Crystal  Symmetry  Theory  Theoretical band gap [eV]  experimental value
Th5AuSiAs3  Imm2  HSE06  0.00  -
TiNb₄S₈  P6₃/mmc  r2SCAN  0.00  -
WBi  Pmma  r²SCAN+rVV10  0.00  -
AlTa₃N₆  R3̄  r²SCAN+rVV10  2.18  -
Ba4Fe6O13  I-43m  r²SCAN+U  3.24  -
AuGeSe₃  P1̄  r²SCAN+rVV10  1.20  -
Ti2TaC  P21/m  r2SCAN  0.00  -
Ta₂PdSe₆  C2/m  HSE06  0.00  band gap 0 eV (a metal, no gap)